First-principles data

crystal & space group & system & functional & volume per atom [Å³/atom] & experiment \\
\hline
SrCuSF & P4/nmm & under uniaxial strain of -1.2% in the [001] direction & PET-MAD-S 1.6 (machine-learned potential) & 16.7 & unstrained SrCuSF (P4/nmm): volume = 16.94 Å³/atom (diffraction) \\